Calculated properties

| compound | space group | case | theory | remark | result | observed |
|---|---|---|---|---|---|---|
| tantalum platinum selenide TaPt3Se8 | P2/m | - | PBE+D3(BJ) | - | E_f -0.4 eV per atom | - |
| Ag5FI4 | I4/mmm | - | GFN1-xTB (tight binding) | doubtful | hole effective mass (harmonic mean over directions) 0.706 m₀ | - |
| rock-salt barium selenide | Fm-3m | (001) biaxial strain, ε = +0.75% | PBE+D3(BJ) | - | atomic volume 36 Å³ per atom | unstrained BaSe (Fm-3m): volume = 35.94 Å³/atom (diffraction) |
| Hf5ZrN6 | P2/m | +2% biaxial strain in the (001) plane | r²SCAN | - | D(E) averaged from about 0.4 eV below to about 0.4 eV above E_F 0.283 states/eV per atom; mean biaxial stress (tension positive) 9.525 GPa | - |
| indium aluminum oxide InAlO3 | P6_3/mmc | uniaxially strained by +0.5% along [0001] | GGA-PBEsol | without LO-TO splitting | highest-frequency Γ mode without LO–TO splitting 751 cm-1 | - |
| KScTi2O6 | P4/mmm | - | MACE-MPA-0 (machine-learned potential) | - | atomic volume 12 Å³ per atom | - |
| CrFe2CGe | Cmcm | - | GGA-PBE | - | maximum spin magnetic moment on a single atom 0.970 μB | - |
| niobium tungsten molybdenum silicide NbWMoSi6 | Fmm2 | - | GGA-PBEsol | - | atomic volume 14 Å³ per atom | - |
| niobium tungsten sulfide NbWS4 | Cm | (100) biaxial strain, ε = -2.4% | PBE+D3(BJ) | - | cell parameter a 12.00 Å; unit cell dimension b 3.153 Å; cell parameter along the c axis 5.476 Å; calculated density 6.573 g/cm3; nearest-neighbor distance averaged over all atoms 2.405 Å; distance from sulfur to the closest atom in its first coordination shell 2.396 Å | - |
| WPCl | - | sheet, +1% biaxial strain in its plane | GGA-PBEsol | without LO-TO splitting | highest-frequency Γ mode without LO–TO splitting 397 cm-1 | - |
| rock-salt rubidium fluoride | - | (110) biaxial strain, ε = -3% | HSE06@PBE | - | calculated direct gap E_g,dir 7.741 eV | unstrained RbF (rock salt, Fm-3m): band gap = 10.3 eV (mostly low-temperature values) |
| sodium silver selenide NaAgSe | P4/nmm | - | GGA-PBE | doubtful: the pseudopotential, basis or grid may have caused an error; without LO-TO splitting | highest-frequency Γ mode without LO–TO splitting 155 cm-1 | - |
| VSiC2 | P3m1 | - | DFT-LDA | - | D(E) averaged from about 0.2 eV below to about 0.2 eV above E_F 0.455 states/eV per atom | - |
| Al2Ga6NP7 | Pm | (100) biaxial strain, ε = +0.8% | GGA-PBE | - | hole effective mass (harmonic mean over directions) 0.223 m₀; total energy per atom referenced to zero strain 1.179 meV/atom; mean biaxial stress (tension positive) 1.366 GPa | - |
| potassium sodium sulfide KNa5S6 | Amm2 | - | HSE06@PBE | - | calculated direct gap E_g,dir 2.879 eV | - |
| B6O | R-3m | +1.6% uniaxial strain along [1-100] | r2SCAN+rVV10 | - | electron effective mass m* 0.33 m₀ | - |
| Mn5CuSe6 | R-3 | - | GGA-PBE | not the ground state; doubtful | cell parameter along the c axis 17.64 Å | - |
| Ce2ZrO6 | Immm | +1.5% biaxial strain in the (100) plane, other dimensions held | GGA-PBE | - | total energy per atom referenced to zero strain 6.873 meV/atom; mean biaxial stress (tension positive) 6.060 GPa | - |
| Hf2TiCN2 | Imm2 | +0.75% biaxial strain in the (001) plane | r²SCAN | - | D(E) averaged from about 0.2 eV below to about 0.2 eV above E_F 0.310 states/eV per atom; total energy per atom referenced to zero strain 2.166 meV/atom; mean biaxial stress (tension positive) 4.363 GPa | - |
| intermetallic Al3Fe | Pm-3m | - | GGA-PBE | doubtful | cell parameter a 3.802 Å; calculated density 4.132 g/cm3; nearest-neighbor distance averaged over all atoms 2.689 Å | Al3Fe (C2/m): density = 3.89 g/cm³ |
| Si2GeC | P6_3mc | - | GGA-PBE | - | total DOS at the Fermi energy 0.197 states/eV per atom | - |
| w-aluminum nitride | - | - | AM05 | - | atomic volume 11 Å³ per atom | volume = 10.43 Å³/atom (diffraction) |
| 1T-TiSe2 | P-3m1 | -2.4% biaxial strain in the (0001) plane | PBE+D3(BJ) | - | D(E) averaged from about 0.2 eV below to about 0.2 eV above E_F 0.334 states/eV per atom; mean Fermi velocity ⟨v_F⟩ 4.626 10⁵ m/s; total energy per atom referenced to zero strain 10.63 meV/atom; mean biaxial stress (tension positive) -3.399 GPa | - |
| intermetallic MnFeCo | I4mm | uniaxially strained by -1% along [110] | BLYP | doubtful | net magnetic moment μ 0.5 μ_B/atom | - |